At the GLLB-SC level, ScGa2AlO6 (R3) shows an electron effective mass m* of 0.41 m_0.

According to DFT (PBE), ordered Mg0.5Zn0.5Se (Cm) (+1.2% [001] uniaxial strain) has an electron effective mass m* of 0.14 m_0.

According to PW91, In2AlGa3N6 (P31m) (+1.5% [1-100] uniaxial strain) has an electron effective mass m* of 0.14 m_0.

According to LAK, InK3Cl6 (Fm-3m) (pressurized to 1.5 GPa) has an electron effective mass m* of 0.47 m_0.

According to DFT (PBEsol), NaH2AlCO5 (Imma) (remark: doubtful) has an electron effective mass m* of 1.60 m_0.

According to DFT (PBE), AlScLu2O6 (I4/m) (pressurized to 16 GPa) has an electron effective mass m* of 0.84 m_0.

At the DFT (r2SCAN) level, titanium orthosilicate (TiSiO4) (F-43m) (relaxed from F-43m) shows an electron effective mass m* of 3.86 m_0.

At the BLYP level, ordered Hf0.75Zr0.25O2 (P-4m2) shows an electron effective mass m* of 0.98 m_0.

According to DFT-LDA, half-Heusler ZrCoSb (F-43m) has an electron effective mass m* of 1.65 m_0.

According to LAK, SnZrPb2O6 (I4mm) has an electron effective mass m* of 0.34 m_0.

According to DFT-LDA, pyrochlore indium digermanate (+2% isotropic strain within the (001) plane) has an electron effective mass m* of 0.19 m_0.

At the DFT (PBEsol) level, ScLiBa2O4 (P4/mmm) (+1% isotropic strain within the (001) plane) shows an electron effective mass m* of 0.50 m_0.

At the optB86b-vdW level, ZrBa2GeO6 (Amm2) shows an electron effective mass m* of 0.36 m_0.

According to DFT (PBEsol), manganese metatitanate-II (remark: doubtful) has an electron effective mass m* of 2.39 m_0.

At the DFT (r2SCAN) level, ZnCdGe4O10 (Amm2) (-2.4% equibiaxial strain in (001), other strain components zero) shows an electron effective mass m* of 0.26 m_0.

According to DFT (PBEsol), GaAl2In2Y3N8 (Cm) (uniaxial [100] strain of +2.4%, laterally clamped) has an electron effective mass m* of 0.55 m_0.

At the PW91 level, Mg3Zn5O8 (Pm) (-2% uniaxial strain along [001]) shows an electron effective mass m* of 0.25 m_0.

According to TASK, Zn2MgTe3 (P3m1) has an electron effective mass m* of 0.17 m_0.

According to DFT (r2SCAN), As3N5 (Imm2) (+1.2% biaxial strain in the (100) plane) has an electron effective mass m* of 0.27 m_0.

According to DFT (PBE), Li2TaNbO6 (R3) (-0.8% uniaxial strain along [0001]) (remark: doubtful) has an electron effective mass m* of 1.41 m_0.

At the rev-vdW-DF2 level, demicheleite-(I) (BiSI) (Pnma) (-4.5% uniaxial strain along [100]) shows an electron effective mass m* of 0.34 m_0.

At the DFT (PBE) level, BST 50/50 (BaSrTi2O6) (P4/mmm) (-2.4% isotropic strain within the (100) plane) shows an electron effective mass m* of 0.58 m_0.

According to DFT (PBEsol), cuprite red copper oxide has an electron effective mass m* of 0.95 m_0. In the lab, it shows an electron mass of 0.99 m_e (cuprite).

According to DFT (PBE), Cd3ZnS4 (Pm) (+1% biaxial strain in the (001) plane, other dimensions held) has an electron effective mass m* of 0.13 m_0.